First-principles data

crystal	symmetry	case	theory	volume [Å³ per atom]	measured
Co2Ce2Si5Ge	#38	-	SevenNet-l3i5 (machine-learned potential)	16.4	-
Sn4Co	#68	-	MACE-MPA-0 (machine-learned potential)	22.6	-
Al3Ni4Ge	#229	-	r²SCAN+rVV10	11.7	-
SnPb4Se2Te3	#160	-	PET-OMat-S (machine-learned potential)	32.7	-
In5P4As	I-4	-	PET-OMat-S (machine-learned potential)	27.1	-
GaCdZr6	#200	-	r2SCAN meta-GGA	21.4	-
boron monoselenide (BSe)	#186	-	rev-vdW-DF2	14.9	-
AgCu5	P4/mmm	-	rev-vdW-DF2	12.7	-
GaAlRu2	#123	-	PET-OMAD-S (machine-learned potential)	13.2	-
VNbMgO2F8	#8	+2.4% uniaxial deformation along [100]	rVV10	15.2	-
CrB-type yttrium monosilicide	-	+1.6% uniaxial deformation along [100]	DFT-LDA	20.8	-
Na2LiAsSe4	I-4	-	DFT-LDA	24.3	-
Ir2LaB2C	#139	-	MACE-MPA-0 (machine-learned potential)	13.2	-
Fr2PBr5	#107	-	DFT (PBEsol)	39.0	-
SrSe2	#15	-	DFT (PBEsol)	28.0	-
Cu2HgSnTe4	I-42m	+0.75% biaxial strain in the (001) plane	DFT (PBEsol)	29.6	-
ZnRh2Zr	#225	-	r2SCAN meta-GGA	15.3	-
cubic FeBaO3	#221	at p = 1.5 GPa	r2SCAN meta-GGA	12.1	FeBaO3 (R3m) at ambient pressure: volume = 13.08 Å³/atom (293 K, diffraction)
MgNaRbO2	#15	+3% equibiaxial strain in (001)	DFT (PBEsol)	16.5	-
HfGeO4	Cmmm	-	WC	11.1	HfGeO4 (I41/a): volume = 10.34 Å³/atom (diffraction)
PdCaO3	#182	-	DFT (PBEsol)	13.4	-
Ge3Si	#115	at p = 4 GPa	PET-OMat-S (machine-learned potential)	21.6	-
BiCa4Te2I	#139	-	HSE06 hybrid DFT	33.7	-
RuCo3GeSi3	#146	-	r2SCAN meta-GGA	11.6	-